MnAl2B6 (space group R-3m, No. 166); DFT (PBE); net spin moment 0.11 Bohr magnetons per atom
SrFe2TiO6 (space group R32, No. 155), using the SrAl2TiO6 cell parameters; DFT (PBEsol); net spin moment 0.59 Bohr magnetons per atom
TiV2NbO8 (space group Cmmm, No. 65), (001)-plane biaxial strain: -1.5%; DFT (PBE); net spin moment 0.25 Bohr magnetons per atom
L21 Co2FeAl, using the Co2FeSi cell parameters; PW91; net spin moment 1.24 Bohr magnetons per atom [measured: unstrained Co2FeAl (L2_1 Heusler, partly disordered, Fm-3m): saturation moment per atom = 1.323 μB (SQUID magnetometry)]